Calculated properties

orthorhombic CaCoOS (space group Cmc21, orthorhombic) / PBEsol (remark: doubtful: the gap is so narrow that the bands may be crossed or inverted) / calculated bandgap 0.04 eV
Ti4AgAl3 (space group Pmmm) / HSE06 / calculated bandgap 0.00 eV
monoclinic ZrSSe (space group P21/m, monoclinic) / GW (G0W0 from r²SCAN) / calculated bandgap 1.45 eV; vs measured: ZrSSe (alloy, P-3m1): band gap 1.32 eV (optical absorption)
tetragonal CoSi2 (space group I4/mcm, tetragonal), under an applied pressure of 1.5 GPa / HSE06 / calculated bandgap 0.00 eV
AlP (space group P42/mnm), +3% uniaxial strain along [001], other dimensions held / r²SCAN / calculated bandgap 1.84 eV; vs measured: unstrained AlP (F-43m): band gap 2.45 eV (300 K)
LiZnAs (space group Cmc21) / DD-r²SCANH / calculated bandgap 1.35 eV; vs measured: LiZnAs (F-43m): band gap 1.51 eV
trigonal PbRuTeO6 (space group P312, trigonal) / HISS / calculated bandgap 2.90 eV
rhombohedral AgSbF6 (space group R-3, rhombohedral), under an applied pressure of 12 GPa / AK13 / calculated bandgap 2.45 eV
tetragonal AuGaS2 (space group I-42d, tetragonal) / HSE06 / calculated bandgap 1.05 eV
CsRbOsO2F4 (space group Cm), +3% biaxial strain in the (001) plane / HSE06 / calculated bandgap 3.22 eV
palmierite-type Sr3V2O8 / HSE06 / calculated bandgap 5.29 eV; vs measured: band gap 3.45 eV (powder, 295 K, UV-visible diffuse reflectance)
Ra2SrCaBr8 (space group C2/m) / DSH / calculated bandgap 6.64 eV
WMoTe4 (space group R3m) / DD-RSH-CAM / calculated bandgap 1.23 eV
tetragonal Li2GeMoN4 (space group I-4, tetragonal) / DD-r²SCANH / calculated bandgap 3.28 eV
cubic Ca6ZrSe8 (space group Fm-3m, cubic) / r²SCAN / calculated bandgap 2.04 eV
tetragonal Pd2HgCu3 (space group P4/mmm, tetragonal) / HSE06 / calculated bandgap 0.00 eV